Calculated properties

The (11-20) surface of In2CS (R3m) (7.6 Å film) was studied in PBEsol, where its E_surf equals 0.9 J/m2.

A (11-20)-oriented surface of In₂CO (P-6m2) (3.9 Å slab) was studied in PBEsol, where its E_surf equals 0.8 J/m2.

Within PBE, Na₂SbNbO₆ (Fm-3m) is found to have a ρ of 4.760 g cm⁻³, an average nearest-neighbor distance of 2.143 Å, a unit-cell parameter a of 7.925 Å and a mean nearest-neighbour (NN) distance of sodium for a coordination number of 12 of 2.802 Å.

Within PW91, hcp Pd (P63/mmc) is found to have an average volume per atom of 15 Å³/atom. Measurements on Pd (Fm-3m) find a volume of 14.71 Å³/atom (diffraction).

A neutral interstitial H atom (Hᵢ) in Ti₂CN (R-3m) (28-site supercell) was studied in PBEsol, where its density of states within about 0.4 eV of the Fermi energy equals 0.309 states/eV per atom.

Within LAK, a neutral Lu vacancy in Lu2Pd2Pb (P4/mbm) (30-atom cell) is found to have a density of states within about 0.4 eV of the Fermi energy of 0.452 states/eV per atom.

Within rSCAN, a (11-20)-oriented surface of wurtzite AlP (P6₃mc) (11.6 Å slab) is found to have a VBM depth below vacuum of 6.1 eV.

Within rVV10, a sheet of C (Fmmm) (5 layers) is found to have a workfunction of 4.3 eV. Experiment gives C (graphene monolayer, P63/mmc) a work function of 4.47 eV (monolayer, UPS).

A (100)-oriented surface of perovskite NaMgF₃ (Pnma) (5.5 Å slab) was studied in PBEsol, where its VBM depth below vacuum equals 7.8 eV.

A sheet of SnZnTe₂ (R3m) (3L) was studied in MACE-MPA-0+D3(BJ) (machine-learned potential), where its cleavage energy equals 0.4 J/m2.

Within r²SCAN, a neutral As-site vacancy (V_As) (site 3 of 6) in In₅AlAs₆ (P3m1) (relative to the pure elements, supercell of 36 atoms) is found to have a defect formation energy of 3.9 eV.

A neutral Zn-site vacancy (V_Zn) in MgZnO₂ (Pmn2₁) (+0.8% equibiaxial strain in (001) ∥ {0001}_hex, supercell size: 32 atoms, pure elemental reservoirs) was studied in PBE, where its defect formation energy equals 5.7 eV.